Calculated properties

According to LDA, hexagonal Mg2Ni in P6222 has an average DOS within approximately ±0.4 eV of the Fermi level of 0.466 states/eV per atom.
At the r2SCAN level, ordered Hf0.125Ti0.875Si in Cm, monoclinic (under uniaxial strain of -2.4% in the [010] direction) shows a d_max from Si to its first coordination shell of 2.832 Å and an average strain perpendicular to the loading direction of 0.732 %.
According to LDA, VZn2Al in P4/mmm, tetragonal (under biaxial strain of -3% in the (100) plane) has an average DOS within approximately ±0.2 eV of the Fermi level of 0.314 states/eV per atom, an average electron speed at the Fermi level of 4.590 10⁵ m/s, a strain energy of 22.80 meV per atom and an average in-plane stress (σxx + σyy)/2 (tensile > 0) of -9.939 GPa.
According to LDA, neodymium cuprate in I4/mmm, tetragonal (under uniaxial strain of +1.5% in the [001] direction) has an average strain perpendicular to the loading direction of -0.234 %.
At the HSE06@PBE level, a 2D sheet of antimony telluride (in-plane uniaxial ε = +1%, ⊥ shortest lattice translation) shows a computed bandgap of 1.1 eV.
At the LDA level, Al7P2As5 in R3m, rhombohedral (under biaxial strain of +1% in the (0001) plane) shows an electron band mass of 0.37 m0.
According to PBEsol, LaAg2 in P6/mmm (on the lattice of LaCu2) has an average DOS within approximately ±0.2 eV of the Fermi level of 0.574 states/eV per atom and an average electron speed at the Fermi level of 5.629 10⁵ m/s.
At the PBEsol level, InGa3Al2P6 in R3, rhombohedral (under uniaxial strain of -1% in the [1-100] direction) shows a unit-cell edge length a of 6.693 Å, a unit cell dimension c of 19.27 Å, a ρ of 3.732 g/cc, a mean nearest-neighbor separation of 2.366 Å, a minimum first-shell distance around Ga of 2.357 Å and a d_max from Ga to its first coordination shell of 2.389 Å.
At the PET-OMat-S (machine-learned potential) level, NiCuAl in I4mm, tetragonal shows an isotropic shear modulus μ (Hill approximation) of 39.76 GPa, a modulus of elasticity (Hill average) of 109.5 GPa, a single-crystal elastic constant C11 of 159.6 GPa, a single-crystal elastic constant C12 of 154.5 GPa, a single-crystal elastic constant C13 of 132.3 GPa and a single-crystal elastic constant C33 of 182.6 GPa.
At the PBE level, AlIn in R-3m shows an atomic volume of 22 Å3/atom.
At the PBE level, La3LuO6 in Cm, monoclinic (remark: doubtful) shows an electron band mass of 1.84 m0.
When GaAs (F-43m) is measured, the volume is 22.59 Å³/atom (diffraction). According to Tersoff (force field), zinc blende gallium arsenide in F-43m, cubic has an atomic volume of 23 Å3/atom.
At the rigid-ion Morse (force field) level, MnZnO2 in P3m1 (-0.8% uniaxial strain along [1-100]) (remark: not the ground state) shows a strain energy of 0.186 meV per atom and a σ (uniaxial, tension positive) of -0.587 GPa.
At the Tersoff (force field) level, ordered Ge0.125Si0.875 in P-43m, cubic shows a lowest q = 0 optical phonon frequency ν_opt (minus sign if imaginary) of 203.1 cm^-1.
According to PW91, MnPd2Sb in P4/mmm (spins alternating (001) planes) (remark: doubtful: it includes the strain energy of another functional's geometry) has an E − EFM (FM-initialized reference) of -157.4 meV per Mn atom.
At the GFN1-xTB (tight binding) level, CoNi3Si8 in Pmmm, orthorhombic shows a lowest q = 0 optical phonon frequency ν_opt (minus sign if imaginary) of -79.92 cm^-1.
At the EAM (force field) level, Mg2PtPd in Fm-3m, cubic (under uniaxial strain of -0.5% in the [111] direction) shows a strain energy of 0.290 meV per atom and a σ (uniaxial, tension positive) of -1.081 GPa.
At the PBEsol level, La2IrAuSi2 in Imm2, orthorhombic (under uniaxial strain of -1.5% in the [100] direction) shows a d_max from Au to its first coordination shell of 2.508 Å and an average strain perpendicular to the loading direction of 0.492 %.
According to PET-OMat-S (machine-learned potential), Hf2Si4CGe5 in P3m1, trigonal (remark: without LO-TO splitting) has a highest-frequency Γ mode without LO–TO splitting of 679 cm^-1.
According to rev-vdW-DF2, TaNbO5 in Pm, monoclinic (under uniaxial strain of +1% in the [100] direction) has an electron band mass of 0.63 m0.
According to PBE+D3(BJ), ordered GaSe0.25S0.75 in P3m1, trigonal (under biaxial strain of +0.8% in the (0001) plane) has an atomic volume of 23 Å3/atom.
According to TPSS, InAu2Sb3 in Imm2 has a computed bandgap of 0.0 eV.
According to AM05, a 2D sheet of Zr2P2ClBr (in-plane strain: +1%, biaxial) (remark: doubtful) has an EA of 3.9 eV.
Experiment gives unstrained Gd2O3 (Ia-3) a volume of 15.70 Å³/atom (diffraction). According to PBEsol, hexagonal gadolinium oxide in P-3m1, trigonal (under biaxial strain of +0.5% in the (0001) plane) has an atomic volume of 14 Å3/atom.
At the WC level, layered lithium niobite (remark: without LO-TO splitting) shows a highest-frequency Γ mode without LO–TO splitting of 703 cm^-1.
At the LAK level, GaBNAs in P3m1, trigonal shows an average DOS within approximately ±0.4 eV of the Fermi level of 0.244 states/eV per atom.
According to LDA, MnCuZnAl in P4mm, tetragonal has an average DOS within approximately ±0.2 eV of the Fermi level of 0.449 states/eV per atom, an average electron speed at the Fermi level of 4.349 10⁵ m/s, a spin polarization near EF of -23.68 % and a largest atomic spin magnetic moment of 2.327 μB.
According to SevenNet-0 (machine-learned potential), Ag3Co3Sn2 in P4mm, tetragonal has an atomic volume of 16 Å3/atom.
At the LDA level, Ti5CN4 in R-3m, rhombohedral shows an atomic volume of 9 Å3/atom.
At the HSE06@PBE level, Ga5AlN6 in P3m1 (-3.6% biaxial strain in the (10-10) plane, other dimensions held) shows a computed bandgap of 3.7 eV.
According to PBE, CrMn3O8 in C2/m (-1.6% uniaxial strain along [001]) has a unit-cell edge length a of 8.975 Å, a lattice constant b of 5.775 Å, a unit cell dimension c of 4.361 Å, a ρ of 5.066 g/cc, a mean nearest-neighbor separation of 1.892 Å and a minimum first-shell distance around Cr of 1.900 Å.
According to LDA, HfZr2VTe8 in P3m1, trigonal has an atomic volume of 27 Å3/atom.